With PET-OMat-S (machine-learned potential), we obtain for niobium monosulfide (space group P-6m2, #187) (biaxial ε_∥ = +0.75%, (0001) plane) a volume of 16.0 Å³/atom. When unstrained NbS (P-6m2) is measured, the volume is 15.55 Å³/atom (diffraction).
Calculations on YInRu2O7 (space group Imma, #74) with HSE06 (remark: not the ground state) yield a volume of 11.5 Å³/atom.
With PBEsol, we obtain for Cd3S2Te (space group Cc, #9) (remark: doubtful: it relaxed to a cell whose proportions differ from the given one's by over 8%) a volume of 27.7 Å³/atom.
Calculations on ZrGe4SiN8 (space group I-4) with PET-OMat-S (machine-learned potential) yield a volume of 12.1 Å³/atom.
Calculations on NbMoTe4 (space group Amm2) (-1.6% uniaxial strain along [100]) with r2SCAN+rVV10 yield a volume of 26.3 Å³/atom.
Calculations on C10H6N2O4 (space group P-1, #2) with HSE06+D3(BJ) yield a volume of 10.5 Å³/atom. When it is measured, the volume is 10.78 Å³/atom (diffraction).
With optPBE-vdW, we obtain for NCl (space group P-1, #2) a volume of 24.7 Å³/atom.
Calculations on Sn2ZnO3 (space group P21/m, #11) with rev-vdW-DF2 yield a volume of 18.0 Å³/atom.
Calculations on NiCu6 (space group C2/m, #12) (uniaxial strain ∥ [010]: -0.75%) with r2SCAN yield a volume of 11.2 Å³/atom.
With rVV10, we obtain for HfVPt2Se8 (space group P2/m) (spins alternating (010) planes) a volume of 23.0 Å³/atom.
With r2SCAN, we obtain for ZrPt5Co2 (space group I4/mmm, #139) (AFM, alternating (001) planes) a volume of 14.9 Å³/atom.
Calculations on Rh10SnGe5 (space group Pm, #6) (biaxial ε_∥ = -3%, (001) plane) with PBEsol yield a volume of 13.9 Å³/atom.
With r2SCAN, we obtain for Ba3Fe2CuO8 (space group Pmmm) a volume of 13.1 Å³/atom.
With MACE-MPA-0 (machine-learned potential), we obtain for Fe3AlN4 (space group R3m, #160) (biaxial ε_∥ = +2.4%, (0001) plane) a volume of 10.4 Å³/atom.
With r2SCAN, we obtain for Hf3MoN3 (space group R3m) (at 6 GPa) a volume of 12.4 Å³/atom.
With LDA, we obtain for MnPdNi4 (space group F-43m, #216) (spin-parallel state) a volume of 11.3 Å³/atom.
With CHGNet 0.3.0 (machine-learned potential), we obtain for UAu2Sn (space group R-3m) a volume of 22.4 Å³/atom. In experiments on UAu2Sn (Fm-3m), the volume is 21.10 Å³/atom (diffraction).
Calculations on GaSeF (space group P63mc, #186) with PET-MAD-S 1.6 (machine-learned potential) yield a volume of 15.9 Å³/atom.
Calculations on CrAu6In (space group P4/mmm, #123) (without spin polarization) with PBEsol yield a volume of 16.9 Å³/atom.
Calculations on B5AlN4P2 (space group R3) with r2SCAN yield a volume of 9.0 Å³/atom.
With PBEsol, we obtain for Pb2SnCdTe4 (space group R3m, #160) (R3m ordering, 30% unlike pairs) a volume of 31.2 Å³/atom.
With BEEF-vdW, we obtain for Y2VCo2 (space group Immm) a volume of 18.4 Å³/atom.
Calculations on AsVO4 (space group I41/a) with SCAN yield a volume of 10.7 Å³/atom.
Calculations on Lu3Si5N9O (space group Pbcm) with r2SCAN yield a volume of 11.6 Å³/atom.